In experiments on Fe1.5Ge (alloy, Ni2In type, P63/mmc), the saturation moment per atom is 0.84 μB. We ran DFT (r2SCAN) on Fe3Ge2 [R-3m] and found that its largest atomic moment is 2.46 μB, its magnetisation is 0.00 T, its size of the spin polarisation at Fermi level is 0.00 % and its lead of parallel spins over the best other order is -7 meV per magnetic atom.

We ran DFT (r2SCAN) on BiY<sub>6</sub>S<sub>3</sub> [P2<sub>1</sub>/m] (remark: the magnetic order is undecided) and found that its largest atomic moment is 0.14 μB, its magnetisation is 0.05 T and its size of the spin polarisation at Fermi level is 7 %.

When Mn<sub>3</sub>LiO<sub>6</sub> [I4<sub>1</sub>/amd] is calculated with DFT (r2SCAN), the largest atomic moment is 3.14 μB, the magnetisation is 0.00 T and the lead of parallel spins over the best other order is -61 meV per magnetic atom.

We ran DFT (r2SCAN) on CuRb<sub>2</sub>F<sub>5</sub> [P4/mmm] and found that its largest atomic moment is 1.14 μB, its magnetisation is 0.00 T and its lead of parallel spins over the best other order is -172 meV per magnetic atom.

In experiments on MoMnSr2O6 (P21/c), the ordered moment is 4.17 μB (for Mn, 1.8 K, neutron powder diffraction). We ran DFT (r2SCAN) on MoMnSr<sub>2</sub>O<sub>6</sub> [P2<sub>1</sub>/c] and found that its largest atomic moment is 4.01 μB, its magnetisation is 0.00 T and its lead of parallel spins over the best other order is -36 meV per magnetic atom.

When Lu<sub>11</sub>Y<sub>12</sub>ZrO<sub>48</sub> [P1] is calculated with DFT (r2SCAN) (remark: the magnetic order is undecided), the largest atomic moment is 0.44 μB, the magnetisation is 0.01 T and the lead of parallel spins over the best other order is 0.0 meV per magnetic atom.

We ran r²SCAN+U+rVV10 on CrCoTeO<sub>6</sub> [P2<sub>1</sub>2<sub>1</sub>2] and found that its largest atomic moment is 2.59 μB, its magnetisation is 0.00 T and its lead of parallel spins over the best other order is -15 meV per magnetic atom.

When FeRb<sub>3</sub>S<sub>3</sub> [Cmce] is calculated with DFT (r2SCAN), the largest atomic moment is 3.51 μB, the magnetisation is 0.00 T and the lead of parallel spins over the best other order is -164 meV per magnetic atom.

We ran DFT (r2SCAN) on La<sub>4</sub>SiO<sub>2</sub> [I4/mmm] and found that its largest atomic moment is 0.11 μB, its magnetisation is 0.00 T, its size of the spin polarisation at Fermi level is 0.00 % and its lead of parallel spins over the best other order is -11 meV per magnetic atom.

When Fe2O(PO4) (Pnma) is measured, the ordered moment is 4.22 μB (for Fe, the larger of two iron sites, at 12.1 K). When Fe2O(PO4) [C2/c] is calculated with hybrid DFT (HSE06), the largest atomic moment is 3.96 μB, the magnetisation is 0.00 T and the lead of parallel spins over the best other order is -55 meV per magnetic atom.

When Cu<sub>3</sub>LaO<sub>4</sub> [Pm-3n] is calculated with DFT (r2SCAN), the largest atomic moment is 0.38 μB, the magnetisation is 0.00 T, the size of the spin polarisation at Fermi level is 0.00 % and the lead of parallel spins over the best other order is -10 meV per magnetic atom.

We ran DFT (r2SCAN) on Gd<sub>2</sub>CF<sub>2</sub> [P-3m1] and found that its largest atomic moment is 6.92 μB, its magnetisation is 0.00 T and its lead of parallel spins over the best other order is -4 meV per magnetic atom.